When TmPtP (space group P-6m2) is calculated with r2SCAN, the electronic DOS in a window of about ±0.2 eV centered on the Fermi energy is 2.037 states/eV per atom, the mean carrier speed at the Fermi energy is 1.312 10⁵ m/s, the spin polarization around the Fermi energy is -80.88 % and the maximum site-projected spin moment is 1.593 μB.
When orthorhombic Bi2Se3 (space group Pnma) is calculated with HSE06, the enthalpy of formation is -0.38 eV/atom. As measured, Bi2Se3 (R-3m) has a formation enthalpy of -139.95 kJ/mol, or -0.2901 eV/atom.
When a Sb atom occupying a Pd lattice site in Pd3In7 (space group Im-3m) (1-in-12 replacement) is calculated with r2SCAN, the unit-cell parameter a is 9.588 Å, the avg. dopant–NN distance (9 neighbors) is 3.077 Å and the relative change in volume per atom is 2.863 %.
We ran HISS on wolframite-type scandium orthoniobate (space group P2/c) and found that its calculated largest energy gap near the Fermi level is 5.968 eV and its calculated HOMO-LUMO gap is 5.968 eV. Experimentally, ScNbO4 (P2/c) has a band gap of 4.8 eV (monoclinic wolframite-type, powder, UV-vis diffuse reflectance).